First-principles data

1. Fe2O3 in R-3c: MACE-MPA-0 (machine-learned potential) volume per atom 10.9 A^3/atom [experimental value: Fe2O3 (C2/c): volume = 10.07 Å³/atom (293 K, diffraction)]
2. Cd4ZnS2Se3 in Imm2: DFT (PBEsol) a-axis length 4.150 Å, cell parameter along the b axis 20.79 Å, length of lattice vector c 5.876 Å, ρ 5.346 g/cm^3, mean nearest-neighbour distance 2.478 Å, smallest interatomic separation 2.330 Å
3. B2 RuAl in Pm-3m, (110) surface, 8.5 Å film: DFT (PBE) workfunction 4.68 eV
4. LaAu2Si2 in I4/mmm, Ag substituting for Au, 1 in 10: DFT (PBE) DOS within ~0.4 eV of EF 0.286 states/eV per atom
5. Sr2MgH6 (10-10) surface in P-3m1, 4.7 Å thick: DFT (PBE) conduction band minimum below the vacuum level 1.27 eV
6. Mg3SeTe2 in Imm2, Al_Mg defect (next to 1 Se and 3 Te), 1/15 substitution: DFT (PBEsol) (remark: doubtful) net spin magnetisation per cell 0.238 μB, maximum local spin moment 0.013 μB
7. Si6C5Ge in P1, neutral Si vacancy (site 4 of 6), 24-atom cell: DFT (PBEsol) DOS within ~0.4 eV of EF 0.154 states/eV per atom
8. BiSbTe3 in R3m: r²SCAN+D3(BJ) formation enthalpy -0.20 eV/atom
9. Mo9B5P in C2/m, far pair: r2SCAN meta-GGA DOS within ~0.4 eV of EF 0.559 states/eV per atom, energy change ΔE on forming the pair from isolated defects -0.090 eV
10. PtGeO3 in Cc: DFT (PBEsol) harmonic average of the effective mass of holes over crystal directions 1.804 mₑ
11. Hg3S2Te in P3m1, In substituting for Hg (next to 3 S and 1 Te), 1 in 12: DFT (PBEsol) computed highest occupied to lowest unoccupied eigenvalue gap 0.000 eV
12. L21 MnAu2Al (1 1 0) surface, 6.7 Å thick: DFT (PBEsol) mean nearest-neighbour distance 2.714 Å, slab thickness d between the centres of the outermost atoms 4.683 Å, smallest interatomic separation 2.704 Å
13. SnCO4 (1 0 0) surface in I-4, 9.7 Å thick: r2SCAN meta-GGA (remark: doubtful: it includes the strain energy of another functional's geometry) surface energy per unit area -0.33 J m⁻²
14. lutetium nickel borocarbide (LuNi2B2C) in I4/mmm, (1 0 0) face, 5.1 Å thick: DFT-LDA computed band gap 0.00 eV [experimental value: bulk LuNi2B2C (I4/mmm): band gap = 0 eV (a metal, no gap)]
15. Ta2NbN3 in Imm2, (010) surface, 9.0 Å film: DFT (PBEsol) mean nearest-neighbour distance 2.030 Å, slab thickness d between the centres of the outermost atoms 8.004 Å, smallest interatomic separation 1.964 Å
16. IrSn2 in Fm-3m, Sb_Sn defect, 25% Sb doping: DFT (PBE) DOS within ~0.4 eV of EF 0.292 states/eV per atom